Relaxed structures from a DFT study of interstitial Cr in Si (Fd-3m)

They can include metastable forms and reference structures, such as a clean host or a free molecule. Learned potentials proposed many of the starting structures, and made any amorphous part.

A periodic cell (CrSi54, charge +4, net moment 2 μB), relaxed in HSE06:
55
Lattice="8.1665 -8.1665 0 8.1665 0 8.1665 0 -8.1665 8.1665" pbc="T T T"
Si 7.475 -6.132 2.048
Si 4.755 -3.414 2.048
Si 1.981 -0.743 1.98
Si 8.849 -10.207 3.441
Si 6.118 -7.481 3.398
Si 3.408 -4.771 3.398
Si 7.474 -8.836 4.763
Si 4.764 -6.125 4.766
Si 10.177 -6.138 4.779
Si 2.053 -3.415 4.762
Si 7.475 -3.413 4.772
Si 4.752 -0.711 4.78
Si 8.856 -12.908 6.147
Si 6.149 -10.201 6.147
Si 11.543 -10.218 6.15
Si 3.411 -7.478 6.113
Si 6.116 -4.772 6.114
Si 8.836 -7.511 6.15
Si 7.5 -11.557 7.498
Si 10.191 -8.863 7.5
Si 4.761 -8.835 7.478
Si 2.055 -6.127 7.479
Si 7.472 -6.122 7.48
Si 12.926 -6.128 7.512
Si 4.767 -3.415 7.479
Si 10.147 -3.343 7.546
Si 7.547 -0.74 7.547
Si 8.851 -15.615 8.839
Si 6.147 -12.909 8.839
Si 11.553 -12.914 8.842
Si 3.44 -10.206 8.837
Si 14.254 -10.21 8.838
Si 6.141 -7.503 8.842
Si 11.545 -7.511 8.841
Si 8.845 -4.802 8.839
Si 8.844 -10.211 8.857
Si 7.549 -3.338 10.146
Si 10.204 -11.566 10.205
Si 7.49 -8.851 10.205
Si 12.937 -8.837 10.214
Si 4.764 -6.125 10.18
Si 10.219 -6.12 10.214
Si 11.501 -15.721 11.48
Si 8.847 -12.913 11.544
Si 14.362 -12.86 11.479
Si 6.142 -10.208 11.543
Si 11.552 -10.209 11.542
Si 8.847 -7.503 11.544
Si 12.938 -11.54 12.944
Si 10.22 -8.838 12.938
Si 7.516 -6.117 12.944
Cr 12.927 -14.294 12.961
Si 8.847 -10.208 14.247
Si 14.373 -15.732 14.346
Si 11.49 -12.848 14.346

A periodic cell (CrSi54, charge +2, net moment 2 μB), relaxed in HSE06:
55
Lattice="8.1665 -8.1665 0 8.1665 0 8.1665 0 -8.1665 8.1665" pbc="T T T"
Si 7.478 -6.127 2.047
Si 4.761 -3.41 2.048
Si 1.992 -0.729 2.004
Si 8.84 -10.215 3.438
Si 6.123 -7.484 3.409
Si 3.405 -4.767 3.41
Si 7.48 -8.84 4.761
Si 4.764 -6.125 4.754
Si 10.201 -6.112 4.776
Si 2.05 -3.407 4.76
Si 7.479 -3.408 4.759
Si 4.777 -0.686 4.776
Si 8.845 -12.914 6.141
Si 6.142 -10.213 6.142
Si 11.554 -10.198 6.138
Si 3.406 -7.482 6.115
Si 8.855 -7.501 6.138
Si 6.12 -4.769 6.115
Si 7.491 -11.566 7.495
Si 10.2 -8.854 7.496
Si 4.761 -8.842 7.465
Si 2.047 -6.127 7.466
Si 7.483 -6.123 7.462
Si 12.927 -6.13 7.5
Si 4.766 -3.405 7.462
Si 10.153 -3.351 7.545
Si 7.539 -0.738 7.545
Si 11.553 -12.911 8.829
Si 6.144 -7.503 8.829
Si 8.851 -15.618 8.852
Si 6.135 -12.92 8.852
Si 3.436 -10.202 8.853
Si 8.845 -10.21 8.857
Si 14.256 -10.217 8.854
Si 11.555 -7.501 8.853
Si 8.84 -4.801 8.853
Si 4.757 -6.132 10.139
Si 10.206 -11.569 10.196
Si 7.488 -8.848 10.196
Si 12.932 -8.84 10.214
Si 10.216 -6.124 10.214
Si 7.52 -3.371 10.172
Si 11.534 -15.688 11.486
Si 14.314 -12.906 11.505
Si 8.85 -12.919 11.555
Si 6.137 -10.203 11.554
Si 11.555 -10.213 11.554
Si 8.843 -7.498 11.556
Cr 12.931 -14.292 12.933
Si 12.92 -11.548 12.942
Si 10.214 -8.842 12.924
Si 7.506 -6.136 12.945
Si 8.847 -10.21 14.265
Si 14.366 -15.712 14.36
Si 11.513 -12.856 14.358

A periodic cell (CrSi54), relaxed in HSE06:
55
Lattice="8.1665 -8.1665 0 8.1665 0 8.1665 0 -8.1665 8.1665" pbc="T T T"
Si 7.488 -6.12 2.042
Si 4.769 -3.401 2.044
Si 2.038 -0.684 2.038
Si 8.844 -10.21 3.416
Si 6.123 -7.485 3.405
Si 3.403 -4.765 3.406
Si 7.483 -8.846 4.764
Si 4.764 -6.125 4.764
Si 10.203 -6.107 4.752
Si 2.042 -3.404 4.764
Si 7.488 -3.401 4.756
Si 4.779 -0.681 4.753
Si 8.838 -12.931 6.129
Si 6.123 -10.219 6.126
Si 11.57 -10.199 6.125
Si 3.4 -7.491 6.126
Si 8.855 -7.485 6.125
Si 6.127 -4.762 6.127
Si 7.487 -11.567 7.481
Si 4.767 -8.848 7.48
Si 10.21 -8.845 7.48
Si 2.042 -6.124 7.479
Si 7.485 -6.129 7.48
Si 12.937 -6.124 7.504
Si 4.759 -3.403 7.479
Si 10.197 -3.394 7.504
Si 7.497 -0.698 7.502
Si 6.133 -12.922 8.848
Si 8.848 -10.206 8.837
Si 11.563 -7.49 8.848
Si 8.85 -15.642 8.852
Si 11.562 -12.926 8.851
Si 3.415 -10.205 8.855
Si 14.277 -10.215 8.854
Si 6.13 -7.494 8.852
Si 8.84 -4.778 8.854
Si 10.203 -11.562 10.189
Si 7.493 -8.853 10.191
Si 12.925 -8.849 10.209
Si 4.762 -6.127 10.187
Si 10.205 -6.129 10.211
Si 7.484 -3.404 10.207
Si 11.559 -15.66 11.552
Si 8.856 -12.916 11.562
Si 14.297 -12.929 11.555
Si 6.137 -10.197 11.565
Si 11.558 -10.219 11.565
Si 8.837 -7.5 11.566
Cr 12.932 -14.287 12.906
Si 12.915 -11.568 12.922
Si 10.206 -8.851 12.923
Si 7.491 -6.14 12.925
Si 14.311 -15.672 14.326
Si 11.55 -12.912 14.322
Si 8.848 -10.212 14.287

A periodic cell (CrSi54, net moment 2 μB), relaxed in HSE06:
55
Lattice="8.1665 -8.1665 0 8.1665 0 8.1665 0 -8.1665 8.1665" pbc="T T T"
Si 7.477 -6.11 2.042
Si 4.775 -3.402 2.045
Si 2.032 -0.684 2.045
Si 8.845 -10.21 3.424
Si 6.121 -7.486 3.401
Si 3.405 -4.766 3.402
Si 7.476 -8.846 4.765
Si 4.765 -6.125 4.759
Si 10.199 -6.089 4.765
Si 2.049 -3.406 4.764
Si 7.485 -3.393 4.751
Si 4.798 -0.684 4.772
Si 8.837 -12.934 6.12
Si 6.12 -10.228 6.127
Si 11.57 -10.191 6.125
Si 3.4 -7.49 6.118
Si 8.857 -7.486 6.118
Si 6.128 -4.76 6.119
Si 12.929 -6.123 7.434
Si 7.484 -11.578 7.479
Si 4.767 -8.849 7.468
Si 10.211 -8.839 7.48
Si 2.044 -6.12 7.468
Si 7.484 -6.133 7.466
Si 4.759 -3.4 7.467
Si 7.524 -0.716 7.55
Si 10.166 -3.363 7.551
Si 6.112 -12.935 8.832
Si 11.561 -12.919 8.834
Si 8.848 -10.209 8.834
Si 6.134 -7.499 8.834
Si 11.582 -7.482 8.835
Si 8.861 -15.622 8.869
Si 3.425 -10.191 8.87
Si 14.269 -10.227 8.868
Si 8.83 -4.794 8.867
Si 4.765 -6.125 10.137
Si 10.201 -11.568 10.186
Si 12.919 -8.851 10.211
Si 7.495 -8.849 10.185
Si 10.215 -6.138 10.207
Si 7.492 -3.402 10.21
Si 11.571 -15.649 11.539
Si 14.288 -12.939 11.541
Si 8.85 -12.913 11.566
Si 6.14 -10.19 11.563
Si 11.554 -10.229 11.567
Si 8.845 -7.505 11.566
Cr 12.932 -14.29 12.944
Si 12.898 -11.57 12.942
Si 10.208 -8.858 12.919
Si 7.498 -6.158 12.929
Si 14.369 -15.727 14.346
Si 8.844 -10.208 14.292
Si 11.487 -12.855 14.352

A periodic cell (CrSi54, net moment 4 μB), relaxed in HSE06:
55
Lattice="8.1665 -8.1665 0 8.1665 0 8.1665 0 -8.1665 8.1665" pbc="T T T"
Si 7.485 -6.111 2.042
Si 4.775 -3.406 2.044
Si 2.007 -0.717 1.999
Si 8.847 -10.208 3.424
Si 6.12 -7.481 3.398
Si 3.405 -4.772 3.398
Si 7.475 -8.839 4.759
Si 4.765 -6.124 4.761
Si 10.186 -6.116 4.751
Si 2.052 -3.411 4.758
Si 7.486 -3.399 4.753
Si 4.771 -0.701 4.75
Si 8.852 -12.932 6.13
Si 6.124 -10.207 6.132
Si 11.567 -10.209 6.132
Si 3.397 -7.487 6.124
Si 8.844 -7.488 6.131
Si 6.131 -4.763 6.128
Si 7.482 -11.577 7.473
Si 4.763 -8.839 7.477
Si 10.211 -8.841 7.477
Si 2.049 -6.123 7.483
Si 7.48 -6.129 7.482
Si 12.929 -6.127 7.485
Si 4.763 -3.41 7.478
Si 10.175 -3.368 7.522
Si 7.519 -0.716 7.522
Si 6.124 -12.93 8.844
Si 8.845 -10.21 8.831
Si 11.568 -7.488 8.847
Si 8.844 -15.633 8.855
Si 11.564 -12.922 8.86
Si 3.426 -10.211 8.855
Si 14.268 -10.208 8.855
Si 6.13 -7.495 8.859
Si 8.848 -4.783 8.854
Si 10.198 -11.561 10.192
Si 7.497 -8.855 10.192
Si 12.918 -8.847 10.21
Si 4.763 -6.126 10.19
Si 10.206 -6.139 10.207
Si 7.522 -3.365 10.165
Si 11.505 -15.715 11.526
Si 14.355 -12.87 11.523
Si 8.852 -12.913 11.574
Si 6.14 -10.2 11.572
Si 11.553 -10.218 11.573
Si 8.842 -7.504 11.575
Cr 12.932 -14.289 12.944
Si 12.923 -11.55 12.916
Si 10.207 -8.852 12.92
Si 7.509 -6.134 12.916
Si 8.846 -10.21 14.288
Si 14.363 -15.725 14.356
Si 11.496 -12.86 14.357

A periodic cell (CrSi54, charge +2, net moment 4 μB), relaxed in DD-RSH-CAM with forces of up to 0.18 eV/Å left:
55
Lattice="8.1665 -8.1665 0 8.1665 0 8.1665 0 -8.1665 8.1665" pbc="T T T"
Si 1.983 -0.736 1.981
Si 7.482 -6.128 2.057
Si 4.761 -3.401 2.058
Si 8.846 -10.209 3.437
Si 6.121 -7.486 3.412
Si 3.406 -4.766 3.412
Si 7.475 -8.845 4.758
Si 4.764 -6.125 4.753
Si 10.184 -6.12 4.773
Si 2.05 -3.407 4.759
Si 7.478 -3.407 4.758
Si 4.77 -0.691 4.772
Si 8.845 -12.912 6.138
Si 6.141 -10.221 6.138
Si 11.549 -10.198 6.138
Si 3.408 -7.483 6.112
Si 8.847 -7.509 6.139
Si 6.119 -4.768 6.112
Si 7.489 -11.57 7.497
Si 4.764 -8.846 7.454
Si 10.202 -8.85 7.499
Si 2.047 -6.127 7.455
Si 7.481 -6.123 7.455
Si 4.765 -3.404 7.453
Si 10.149 -3.339 7.55
Si 12.927 -6.128 7.562
Si 7.548 -0.74 7.551
Si 8.85 -15.609 8.847
Si 11.552 -12.912 8.815
Si 3.443 -10.201 8.849
Si 14.252 -10.213 8.846
Si 6.141 -7.504 8.815
Si 8.846 -4.807 8.844
Si 6.142 -12.911 8.877
Si 8.845 -10.211 8.854
Si 11.548 -7.511 8.881
Si 4.766 -6.122 10.124
Si 7.547 -3.346 10.143
Si 10.207 -11.574 10.189
Si 12.933 -8.852 10.226
Si 7.487 -8.844 10.188
Si 10.211 -6.122 10.224
Si 11.509 -15.704 11.463
Si 14.355 -12.876 11.463
Si 8.85 -12.916 11.557
Si 6.141 -10.197 11.557
Si 11.55 -10.221 11.558
Si 8.843 -7.504 11.558
Si 12.925 -11.561 12.934
Si 10.216 -8.843 12.925
Si 7.509 -6.129 12.935
Cr 12.926 -14.296 12.963
Si 8.846 -10.208 14.264
Si 14.366 -15.717 14.395
Si 11.496 -12.865 14.395

A periodic cell (CrSi54, charge +1, net moment 5 μB), relaxed in DD-RSH-CAM:
55
Lattice="8.1665 -8.1665 0 8.1665 0 8.1665 0 -8.1665 8.1665" pbc="T T T"
Si 7.48 -6.123 2.044
Si 4.767 -3.408 2.044
Si 1.991 -0.731 1.986
Si 8.847 -10.209 3.432
Si 6.122 -7.485 3.407
Si 3.405 -4.766 3.406
Si 7.479 -8.841 4.762
Si 4.764 -6.125 4.756
Si 10.175 -6.129 4.758
Si 2.049 -3.41 4.762
Si 7.479 -3.408 4.756
Si 4.76 -0.711 4.759
Si 8.852 -12.922 6.138
Si 6.133 -10.205 6.137
Si 11.559 -10.212 6.138
Si 3.405 -7.484 6.121
Si 8.842 -7.497 6.138
Si 6.121 -4.767 6.122
Si 7.489 -11.566 7.485
Si 10.204 -8.852 7.487
Si 4.767 -8.838 7.474
Si 2.051 -6.123 7.474
Si 7.477 -6.128 7.474
Si 12.93 -6.125 7.518
Si 4.761 -3.411 7.474
Si 10.163 -3.359 7.526
Si 7.531 -0.726 7.526
Si 8.846 -15.626 8.846
Si 11.562 -12.923 8.847
Si 3.429 -10.209 8.847
Si 14.264 -10.208 8.847
Si 6.131 -7.494 8.847
Si 8.847 -4.792 8.847
Si 6.135 -12.921 8.854
Si 8.846 -10.21 8.854
Si 11.558 -7.497 8.854
Si 10.207 -11.568 10.202
Si 7.488 -8.848 10.202
Si 12.927 -8.842 10.211
Si 4.764 -6.125 10.176
Si 10.214 -6.128 10.211
Si 7.537 -3.352 10.152
Si 11.497 -15.723 11.501
Si 14.362 -12.861 11.501
Si 8.844 -12.923 11.564
Si 6.132 -10.209 11.564
Si 11.562 -10.209 11.565
Si 8.849 -7.494 11.565
Cr 12.928 -14.295 12.942
Si 12.935 -11.541 12.925
Si 10.215 -8.841 12.921
Si 7.517 -6.121 12.925
Si 8.847 -10.209 14.267
Si 14.357 -15.718 14.364
Si 11.502 -12.867 14.363

A periodic cell (CrSi54, charge -1, net moment 3 μB), relaxed in DD-RSH-CAM:
55
Lattice="8.1665 -8.1665 0 8.1665 0 8.1665 0 -8.1665 8.1665" pbc="T T T"
Si 7.486 -6.117 2.037
Si 4.767 -3.404 2.037
Si 1.998 -0.719 1.999
Si 8.844 -10.209 3.427
Si 6.123 -7.482 3.404
Si 3.401 -4.768 3.402
Si 4.772 -0.713 4.746
Si 7.482 -8.845 4.763
Si 4.763 -6.124 4.759
Si 10.189 -6.117 4.754
Si 2.046 -3.406 4.762
Si 7.489 -3.406 4.757
Si 8.841 -12.929 6.133
Si 6.123 -10.209 6.138
Si 11.569 -10.209 6.136
Si 3.399 -7.486 6.128
Si 8.849 -7.49 6.132
Si 6.127 -4.766 6.128
Si 7.484 -11.569 7.484
Si 4.763 -8.846 7.479
Si 10.212 -8.847 7.482
Si 2.044 -6.121 7.477
Si 7.484 -6.13 7.477
Si 12.932 -6.123 7.503
Si 4.767 -3.406 7.478
Si 10.169 -3.366 7.519
Si 7.522 -0.719 7.516
Si 8.848 -10.209 8.847
Si 8.843 -15.634 8.851
Si 6.123 -12.927 8.852
Si 11.568 -12.925 8.85
Si 3.412 -10.208 8.855
Si 14.276 -10.208 8.854
Si 6.126 -7.495 8.851
Si 11.567 -7.489 8.851
Si 8.846 -4.785 8.852
Si 10.21 -11.566 10.197
Si 7.489 -8.852 10.195
Si 12.928 -8.845 10.205
Si 4.767 -6.127 10.179
Si 10.209 -6.134 10.203
Si 7.529 -3.363 10.162
Si 11.508 -15.727 11.51
Si 14.352 -12.86 11.509
Si 8.85 -12.92 11.572
Si 6.133 -10.214 11.567
Si 11.561 -10.204 11.57
Si 8.843 -7.499 11.57
Cr 12.93 -14.288 12.936
Si 12.927 -11.538 12.916
Si 10.207 -8.844 12.924
Si 7.509 -6.135 12.917
Si 8.846 -10.209 14.283
Si 14.346 -15.724 14.366
Si 11.506 -12.86 14.369

A periodic cell (CrSi54, charge +4, net moment 2 μB), relaxed in DD-RSH-CAM:
55
Lattice="8.1665 -8.1665 0 8.1665 0 8.1665 0 -8.1665 8.1665" pbc="T T T"
Si 4.752 -3.411 2.049
Si 1.973 -0.748 1.973
Si 7.476 -6.132 2.05
Si 8.85 -10.206 3.444
Si 6.117 -7.481 3.399
Si 3.409 -4.772 3.399
Si 7.473 -8.836 4.763
Si 4.764 -6.126 4.766
Si 10.181 -6.139 4.776
Si 2.052 -3.416 4.762
Si 7.473 -3.413 4.768
Si 4.746 -0.712 4.775
Si 8.854 -12.911 6.146
Si 6.147 -10.2 6.147
Si 11.546 -10.219 6.149
Si 3.41 -7.48 6.112
Si 8.838 -7.507 6.149
Si 6.116 -4.771 6.113
Si 7.503 -11.554 7.497
Si 10.188 -8.866 7.499
Si 4.761 -8.834 7.477
Si 2.056 -6.127 7.477
Si 7.47 -6.122 7.478
Si 12.924 -6.128 7.522
Si 4.767 -3.416 7.478
Si 10.141 -3.335 7.55
Si 7.551 -0.748 7.551
Si 8.851 -15.614 8.837
Si 6.152 -12.904 8.845
Si 11.554 -12.914 8.838
Si 3.44 -10.204 8.836
Si 14.254 -10.212 8.838
Si 6.141 -7.503 8.838
Si 11.543 -7.515 8.846
Si 8.846 -4.803 8.838
Si 8.844 -10.211 8.861
Si 7.556 -3.333 10.14
Si 10.206 -11.569 10.205
Si 7.49 -8.847 10.205
Si 12.938 -8.841 10.215
Si 4.763 -6.125 10.172
Si 10.217 -6.121 10.216
Si 11.495 -15.73 11.468
Si 14.368 -12.851 11.469
Si 6.145 -10.207 11.546
Si 11.551 -10.21 11.546
Si 8.851 -12.913 11.551
Si 8.844 -7.503 11.551
Si 12.941 -11.538 12.94
Si 10.22 -8.838 12.933
Si 7.512 -6.116 12.94
Cr 12.928 -14.295 12.963
Si 8.848 -10.207 14.244
Si 14.382 -15.744 14.361
Si 11.484 -12.835 14.361

A periodic cell (CrSi54, charge -2, net moment 2 μB), relaxed in DD-RSH-CAM:
55
Lattice="8.1665 -8.1665 0 8.1665 0 8.1665 0 -8.1665 8.1665" pbc="T T T"
Si 7.487 -6.119 2.041
Si 4.771 -3.401 2.04
Si 2.003 -0.72 2.001
Si 8.845 -10.21 3.43
Si 6.122 -7.487 3.405
Si 3.404 -4.766 3.405
Si 10.192 -6.117 4.75
Si 7.485 -8.846 4.77
Si 4.765 -6.125 4.76
Si 2.042 -3.404 4.769
Si 7.483 -3.402 4.754
Si 4.771 -0.691 4.752
Si 8.838 -12.932 6.134
Si 6.123 -10.22 6.132
Si 11.568 -10.199 6.129
Si 3.4 -7.489 6.13
Si 8.855 -7.488 6.131
Si 6.125 -4.762 6.131
Si 7.487 -11.569 7.489
Si 4.769 -8.851 7.477
Si 10.212 -8.844 7.486
Si 2.039 -6.121 7.478
Si 7.487 -6.13 7.477
Si 12.934 -6.121 7.501
Si 4.758 -3.4 7.476
Si 10.173 -3.372 7.51
Si 7.518 -0.714 7.511
Si 11.562 -12.928 8.849
Si 6.127 -7.493 8.849
Si 8.845 -15.642 8.853
Si 6.123 -12.93 8.855
Si 3.415 -10.212 8.851
Si 8.848 -10.207 8.854
Si 14.274 -10.21 8.852
Si 11.571 -7.485 8.854
Si 8.845 -4.781 8.852
Si 10.209 -11.568 10.2
Si 7.487 -8.846 10.2
Si 12.924 -8.848 10.205
Si 4.764 -6.124 10.171
Si 10.209 -6.129 10.207
Si 7.524 -3.366 10.167
Si 11.5 -15.713 11.501
Si 14.353 -12.876 11.503
Si 8.85 -12.927 11.571
Si 6.127 -10.202 11.573
Si 11.567 -10.215 11.575
Si 8.843 -7.491 11.573
Cr 12.931 -14.29 12.907
Si 12.926 -11.554 12.92
Si 10.211 -8.848 12.923
Si 7.508 -6.13 12.919
Si 8.844 -10.21 14.279
Si 14.346 -15.706 14.369
Si 11.511 -12.881 14.37

A periodic cell (CrSi54, charge +3, net moment 3 μB), relaxed in DD-RSH-CAM:
55
Lattice="8.1665 -8.1665 0 8.1665 0 8.1665 0 -8.1665 8.1665" pbc="T T T"
Si 7.468 -6.125 2.043
Si 4.767 -3.413 2.047
Si 1.977 -0.742 1.977
Si 8.847 -10.208 3.437
Si 6.116 -7.482 3.396
Si 3.411 -4.769 3.396
Si 7.468 -8.84 4.761
Si 4.764 -6.125 4.761
Si 10.143 -6.134 4.767
Si 2.06 -3.41 4.76
Si 7.47 -3.411 4.769
Si 4.754 -0.717 4.767
Si 8.871 -12.911 6.14
Si 6.141 -10.204 6.141
Si 11.551 -10.215 6.142
Si 3.413 -7.479 6.118
Si 8.821 -7.507 6.142
Si 6.115 -4.771 6.118
Si 7.502 -11.56 7.492
Si 10.19 -8.858 7.494
Si 4.768 -8.832 7.484
Si 2.061 -6.124 7.486
Si 7.466 -6.125 7.487
Si 12.929 -6.126 7.5
Si 4.76 -3.419 7.485
Si 10.149 -3.34 7.544
Si 7.544 -0.743 7.543
Si 8.843 -15.616 8.837
Si 6.139 -12.915 8.83
Si 3.439 -10.208 8.839
Si 14.254 -10.208 8.838
Si 11.554 -7.504 8.83
Si 8.85 -4.801 8.837
Si 11.557 -12.921 8.859
Si 8.846 -10.21 8.86
Si 6.135 -7.497 8.86
Si 7.552 -3.34 10.143
Si 10.2 -11.571 10.217
Si 7.494 -8.847 10.217
Si 12.928 -8.838 10.213
Si 4.763 -6.125 10.207
Si 10.227 -6.125 10.21
Si 11.472 -15.732 11.497
Si 14.389 -12.852 11.498
Si 8.825 -12.92 11.551
Si 6.137 -10.211 11.552
Si 11.556 -10.207 11.552
Si 8.868 -7.498 11.55
Si 12.938 -11.535 12.932
Si 10.226 -8.838 12.935
Si 7.551 -6.116 12.931
Cr 12.926 -14.296 12.956
Si 8.847 -10.208 14.248
Si 14.391 -15.73 14.336
Si 11.471 -12.85 14.337

A periodic cell (CrSi54, charge +4, net moment 4 μB), relaxed in DD-RSH-CAM:
55
Lattice="8.1665 -8.1665 0 8.1665 0 8.1665 0 -8.1665 8.1665" pbc="T T T"
Si 7.47 -6.127 2.048
Si 1.978 -0.741 1.985
Si 4.765 -3.411 2.051
Si 8.848 -10.208 3.427
Si 6.116 -7.481 3.387
Si 3.411 -4.769 3.387
Si 7.47 -8.84 4.766
Si 4.765 -6.125 4.774
Si 10.142 -6.131 4.771
Si 2.058 -3.41 4.767
Si 7.475 -3.408 4.781
Si 4.758 -0.72 4.771
Si 8.873 -12.913 6.133
Si 6.139 -10.199 6.133
Si 11.553 -10.219 6.135
Si 3.41 -7.483 6.112
Si 8.819 -7.505 6.135
Si 6.118 -4.768 6.113
Si 7.499 -11.563 7.498
Si 10.193 -8.856 7.499
Si 4.764 -8.835 7.498
Si 2.058 -6.128 7.498
Si 7.469 -6.122 7.5
Si 12.929 -6.126 7.499
Si 4.764 -3.416 7.499
Si 10.152 -3.344 7.545
Si 7.542 -0.74 7.545
Si 8.842 -15.623 8.831
Si 6.138 -12.917 8.825
Si 3.431 -10.21 8.834
Si 8.845 -10.21 8.844
Si 14.261 -10.206 8.834
Si 11.555 -7.502 8.824
Si 8.852 -4.794 8.833
Si 11.554 -12.918 8.851
Si 6.138 -7.5 8.852
Si 10.196 -11.566 10.224
Si 7.497 -8.852 10.224
Si 12.929 -8.838 10.218
Si 4.763 -6.126 10.213
Si 10.225 -6.124 10.215
Si 7.551 -3.341 10.151
Si 11.472 -15.733 11.495
Si 8.821 -12.916 11.544
Si 14.389 -12.85 11.494
Si 6.141 -10.218 11.546
Si 11.553 -10.201 11.544
Si 8.871 -7.502 11.542
Cr 12.927 -14.295 12.943
Si 12.934 -11.532 12.937
Si 10.221 -8.842 12.946
Si 7.551 -6.12 12.935
Si 14.39 -15.733 14.331
Si 11.471 -12.849 14.332
Si 8.847 -10.208 14.253

A periodic cell (CrSi54, charge +3, net moment 5 μB), relaxed in DD-RSH-CAM with forces of up to 0.18 eV/Å left:
55
Lattice="8.1665 -8.1665 0 8.1665 0 8.1665 0 -8.1665 8.1665" pbc="T T T"
Si 1.984 -0.735 1.988
Si 7.484 -6.13 2.059
Si 4.76 -3.398 2.06
Si 8.846 -10.209 3.426
Si 6.12 -7.486 3.401
Si 3.406 -4.765 3.401
Si 7.476 -8.846 4.765
Si 4.764 -6.125 4.766
Si 10.177 -6.119 4.776
Si 2.05 -3.406 4.764
Si 7.481 -3.403 4.77
Si 4.772 -0.693 4.776
Si 8.849 -12.912 6.132
Si 6.14 -10.219 6.132
Si 11.55 -10.201 6.132
Si 3.406 -7.486 6.108
Si 8.842 -7.508 6.132
Si 6.121 -4.765 6.108
Si 7.489 -11.571 7.504
Si 4.761 -8.849 7.469
Si 10.203 -8.848 7.505
Si 2.045 -6.13 7.469
Si 7.483 -6.12 7.469
Si 4.767 -3.401 7.468
Si 10.152 -3.344 7.549
Si 7.544 -0.737 7.55
Si 12.927 -6.127 7.559
Si 8.849 -15.617 8.841
Si 11.55 -12.911 8.81
Si 3.434 -10.203 8.843
Si 8.845 -10.211 8.842
Si 14.26 -10.212 8.841
Si 6.144 -7.506 8.809
Si 8.848 -4.8 8.839
Si 6.141 -12.913 8.872
Si 11.549 -7.509 8.874
Si 4.766 -6.123 10.134
Si 10.203 -11.571 10.196
Si 12.934 -8.853 10.229
Si 7.491 -8.847 10.196
Si 10.21 -6.12 10.227
Si 7.546 -3.347 10.15
Si 11.505 -15.706 11.463
Si 8.843 -12.912 11.55
Si 14.358 -12.875 11.462
Si 8.85 -7.507 11.55
Si 6.145 -10.201 11.55
Si 11.547 -10.218 11.551
Cr 12.926 -14.297 12.949
Si 12.923 -11.559 12.938
Si 10.214 -8.847 12.936
Si 7.515 -6.131 12.937
Si 8.847 -10.208 14.269
Si 14.367 -15.715 14.387
Si 11.494 -12.866 14.387

A periodic cell (CrSi54, charge +2, net moment 2 μB), relaxed in DD-RSH-CAM:
55
Lattice="8.1665 -8.1665 0 8.1665 0 8.1665 0 -8.1665 8.1665" pbc="T T T"
Si 7.463 -6.125 2.039
Si 4.775 -3.403 2.05
Si 1.995 -0.723 1.996
Si 8.846 -10.209 3.428
Si 6.111 -7.487 3.394
Si 3.414 -4.765 3.396
Si 7.463 -8.849 4.762
Si 4.765 -6.125 4.765
Si 10.125 -6.121 4.759
Si 2.065 -3.401 4.761
Si 7.476 -3.397 4.77
Si 4.777 -0.688 4.764
Si 8.877 -12.917 6.132
Si 6.127 -10.218 6.132
Si 11.567 -10.197 6.132
Si 3.41 -7.488 6.118
Si 8.813 -7.501 6.137
Si 6.118 -4.762 6.118
Si 7.495 -11.571 7.481
Si 10.193 -8.851 7.484
Si 4.767 -8.84 7.484
Si 2.06 -6.131 7.486
Si 7.468 -6.118 7.489
Si 12.932 -6.137 7.483
Si 4.763 -3.409 7.484
Si 10.169 -3.353 7.539
Si 7.537 -0.738 7.536
Si 8.843 -15.625 8.843
Si 6.126 -12.923 8.825
Si 3.434 -10.207 8.849
Si 8.843 -10.211 8.842
Si 14.263 -10.21 8.846
Si 11.558 -7.499 8.829
Si 8.853 -4.792 8.845
Si 11.561 -12.922 8.854
Si 6.13 -7.493 8.857
Si 10.191 -11.573 10.201
Si 7.497 -8.846 10.204
Si 12.919 -8.848 10.213
Si 4.76 -6.129 10.2
Si 10.228 -6.128 10.209
Si 7.533 -3.359 10.16
Si 11.467 -15.702 11.526
Si 14.388 -12.876 11.518
Si 8.814 -12.912 11.551
Si 6.147 -10.197 11.562
Si 11.543 -10.22 11.555
Si 8.874 -7.511 11.555
Si 12.911 -11.543 12.925
Si 10.221 -8.855 12.936
Si 7.568 -6.136 12.923
Cr 12.943 -14.279 12.957
Si 11.454 -12.858 14.338
Si 8.854 -10.215 14.273
Si 14.41 -15.719 14.355

A periodic cell (CrSi54), relaxed in DD-RSH-CAM:
55
Lattice="8.1665 -8.1665 0 8.1665 0 8.1665 0 -8.1665 8.1665" pbc="T T T"
Si 7.484 -6.117 2.043
Si 4.772 -3.404 2.045
Si 2.034 -0.689 2.031
Si 8.845 -10.211 3.415
Si 6.125 -7.487 3.407
Si 3.401 -4.763 3.408
Si 7.485 -8.848 4.765
Si 4.763 -6.125 4.76
Si 10.197 -6.109 4.752
Si 2.042 -3.402 4.766
Si 7.483 -3.404 4.752
Si 4.777 -0.688 4.753
Si 8.84 -12.933 6.126
Si 6.123 -10.217 6.126
Si 11.572 -10.2 6.126
Si 3.402 -7.486 6.127
Si 8.853 -7.484 6.125
Si 6.124 -4.765 6.127
Si 7.488 -11.568 7.477
Si 4.768 -8.847 7.479
Si 10.208 -8.846 7.476
Si 2.042 -6.121 7.48
Si 7.485 -6.13 7.48
Si 12.934 -6.123 7.506
Si 4.759 -3.404 7.478
Si 10.19 -3.388 7.507
Si 7.503 -0.702 7.506
Si 6.132 -12.922 8.847
Si 8.847 -10.207 8.841
Si 11.563 -7.493 8.846
Si 8.849 -15.638 8.856
Si 11.566 -12.929 8.851
Si 3.419 -10.208 8.856
Si 14.273 -10.212 8.856
Si 6.126 -7.49 8.851
Si 8.843 -4.782 8.858
Si 10.206 -11.566 10.191
Si 7.489 -8.849 10.192
Si 12.921 -8.845 10.211
Si 4.763 -6.126 10.186
Si 10.21 -6.134 10.211
Si 7.487 -3.399 10.199
Si 11.556 -15.663 11.555
Si 8.853 -12.919 11.564
Si 14.3 -12.925 11.558
Si 6.135 -10.198 11.566
Si 11.559 -10.219 11.566
Si 8.839 -7.498 11.567
Cr 12.933 -14.287 12.906
Si 12.918 -11.561 12.922
Si 10.211 -8.847 12.92
Si 7.497 -6.139 12.923
Si 14.314 -15.676 14.327
Si 11.546 -12.909 14.324
Si 8.847 -10.211 14.279
